Simulation summary

| compound | symmetry | case | method | remark | result | measured |
|---|---|---|---|---|---|---|
| orthorhombic iridium monosilicide | - | - | PET-OMAD-S (machine-learned potential) | - | volume 14.0 Å³ per atom | volume = 13.99 Å³/atom (diffraction) |
| Ge₃Si | R3̄m, No. 166 | +3% (0001) biaxial strain, out-of-plane dimension fixed | GGA-PBEsol | - | energy relative to the unstrained cell 21.21 meV/atom; mean in-plane stress, positive in tension 4.920 GPa | - |
| Al₂Ni₃Pt₃ | Pmmm, No. 47 | - | GGA-PBE | - | longest distance from Al to its first shell of neighbours 2.769 Å | - |
| BrClLi₂ | P3m1, No. 156 | -1% isotropic strain within the (0001) plane | revPBE+D3(BJ) | without LO-TO splitting | top optical phonon 406 cm⁻¹ | - |